Computed values

| crystal | symmetry | theory | V/N [Å³/atom] | measured |
|---|---|---|---|---|
| RbZn2(BO3)Br2 | R32 | DFT-r2SCAN | 23 | - |
| CrS | Pbcm | DFT-HSE06 | 17 | CrS (P63/mmc): volume = 14.81 Å³/atom (diffraction) |
| CrO2F2 | P-421m | r2SCAN+rVV10 | 14 | CrO2F2 (P21/c): volume = 12.49 Å³/atom (153 K, diffraction) |
| SrS3 | P-421m | DFT-r2SCAN | 23 | - |
| Ni3Sb | P63/mmc | DFT-r2SCAN | 13 | Ni3Sb (Pmmn): volume = 13.02 Å³/atom (diffraction) |
| Ca2AgAl7 | P4mm | DFT-PBEsol | 20 | - |
| PaCo2 | Fd-3m | DFT-r2SCAN | 14 | - |
| PSCl | Ama2 | r2SCAN+D4 | 28 | - |
| Pd5HgP | P4/mmm | DFT-r2SCAN | 16 | - |
| LiRh | P-6m2 | DFT-r2SCAN | 13 | - |
| NbO2F | Cc | DFT-r2SCAN | 15 | - |
| Be4SbI5 | Pmm2 | r2SCAN+rVV10 | 28 | - |
| IBrCl | C2/m | r2SCAN+rVV10 | 36 | - |
| NdTiNbO6 | Pna21 | DFT-r2SCAN | 12 | - |
| Heusler MgNi2In | Fm-3m | DFT-r2SCAN | 14 | - |
| NbS2Br2 | C2/m | optB86b-vdW | 24 | - |